OFR2 run on triclinic V2Zn3O8 (space group P-1, no. 2) finished: computed band gap = 2.64 eV [measured: V2Zn3O8 (Cmce): band gap = 2.96 eV (powder, UV-vis absorption edge with integrating sphere)]
PBEsol run on NaYSSe (space group R3m) finished: bulk modulus = 45 GPa